Calculated properties

orthorhombic N₂SiZn (space group Pna2₁), (010) surface, 9.5 Å thick film by PBE → conduction band minimum below the vacuum level 3.65 eV
Sb2S3 (space group Pnma), sheet, 2 layers by PET-MAD-S 1.6+D3(BJ) (machine-learned potential) → cleavage energy 0.47 J m-2
In2GaAlN4 (space group Cm), (010) surface, 6.7 Å film by PBE → valence band maximum below the vacuum level 5.46 eV
MgGePb2N4 (space group I-4), Ag substituting for Ge, 1 in 4 by PBEsol → lattice parameter a 5.031 Å, unit-cell parameter c 9.693 Å, mean distance between the dopant and its 4 nearest neighbours 2.237 Å, relative change in volume per atom 0.843 %
ordered KNaSi₀.₇₅Ge₀.₂₅As₂ (space group C2) by TPSS (remark: doubtful: it includes the strain energy of another functional's geometry) → alloy formation enthalpy from the Ima2 parent compounds KNaGeAs₂ and KNaSiAs₂ 0.607 meV atom⁻¹
β-Ga₂O₃, (100) surface, 18.2 Å thick film by rSCAN (remark: doubtful: it includes the strain energy of another functional's geometry) → surface energy 0.76 J m-2
HfZrSi4 (space group Amm2), (010) surface, 3.7 Å film by PBE → ⟨d_NN⟩ 2.465 Å, film thickness measured between the outermost atomic centers 4.724 Å, smallest interatomic separation 2.348 Å
InGaAlAs3 (space group P3m1), (11-20) surface, 4.2 Å film by PBE → theoretical bandgap energy 1.73 eV
alpha-Hg2MoO4 (space group C2/c), sheet, 2 layers by r2SCAN+rVV10 → theoretical bandgap energy 2.31 eV
WC-type MoN, W substituting for Mo, x_W = 12.5% by PBE → lattice parameter a 2.873 Å, unit-cell parameter c 2.860 Å, mean distance between the dopant and its 6 nearest neighbours 2.170 Å, relative change in volume per atom 0.271 %
MoN₂Ta (space group Imm2), (100) surface, 7.2 Å thick film by PBEsol → work function 3.95 eV
WMoS4 (space group Cm), sheet, 1 layer by r2SCAN+rVV10 (remark: doubtful: it includes the strain energy of another functional's geometry) → heat of formation -0.95 eV/atom
2H-MoTe2 (space group P63/mmc), sheet, 1 layer by r2SCAN+rVV10 → ⟨d_NN⟩ 2.723 Å, thickness t measured between outermost atomic centres 3.594 Å, lattice parameter a 3.543 Å
MoSeTe (space group P-3m1) by LDA → theoretical min. direct gap 1.321 eV
AlAsB₂P₂ (space group Imm2), (010) surface, 3.4 Å thick film by PBEsol → ⟨d_NN⟩ 1.990 Å, film thickness measured between the outermost atomic centers 5.492 Å, smallest interatomic separation 1.872 Å
α-quartz SiO2 (space group P3221), Sb substituting for Si, 1 in 9 by MACE-MPA-0 (machine-learned potential) → substitution energy E_sub 5.85 eV
AgAl₂Co (space group P4/mmm) by LDA → net magnetization 0.09 Bohr magnetons per atom
PdS₆Ta₂ (space group C2/m), freestanding sheet, thickness of 2 layers by WC → work function 5.65 eV
ordered Ga₀.₇₅Al₀.₂₅P (space group Amm2) by GFN1-xTB (tight binding) → volume per atom 22.2 Å³/atom
BN (space group P6̄m2), freestanding sheet, thickness of 2 layers by LDA → theoretical min. direct gap 4.409 eV; vs expt.: BN (hexagonal (layered), P63/mmc): smallest direct gap 6.42 eV (film, 300 K, photocurrent excitation spectroscopy)
Au2Ag (space group Immm), (010) surface, 6.1 Å film by EAM (force field) → surface energy 1.04 J m-2
FeCo2Pt (space group Pmmm) by PBEsol → lattice parameter a 2.617 Å, unit cell dimension b 3.511 Å, unit-cell parameter c 5.202 Å
MnHgTe2 (space group R3m), (11-20) surface, 4.5 Å film by PBEsol (remark: not the ground state) → largest single-site spin moment (m_max) 4.152 Bohr magnetons
ordered In₀.₇₅Ga₀.₂₅Te (space group P3m1), Cd substituting for In (site 2 of 3), x_Cd = 16.7% by r2SCAN+D3(BJ) → lattice parameter a 4.254 Å, unit-cell parameter c 17.34 Å, mean distance between the dopant and its 4 nearest neighbours 2.787 Å, relative change in volume per atom -1.345 %